First-principles data

According to DFT (LDA), GeSSe [P3m1] has a softest optical mode frequency at q = 0 (negative if unstable) of 144.3 cm^-1.
According to Stillinger-Weber (force field), cubic ZnS (-2.4% [111] uniaxial strain) has a mean atomic volume of 19.7 Å3/atom. Experimentally, unstrained ZnS (F-43m) has a volume of 19.78 Å³/atom (diffraction).
According to DFT-r2SCAN, AlB2-type TaB2 [P6/mmm] has a ρ0λ within the basal plane of 5.806 10⁻¹⁶ Ω m² and a ρλ figure of merit for c-axis transport of 5.521 10⁻¹⁶ Ω m².
According to DFT-r2SCAN, cubic perovskite CsCaBr3 [Pm-3m] has a mean atomic volume of 37.3 Å3/atom.